- LiNZn in F$\bar{4}$3m: r2SCAN0 computed electronic band gap 2.93 eV [experiment: band gap 1.98 eV (photoacoustic spectroscopy)]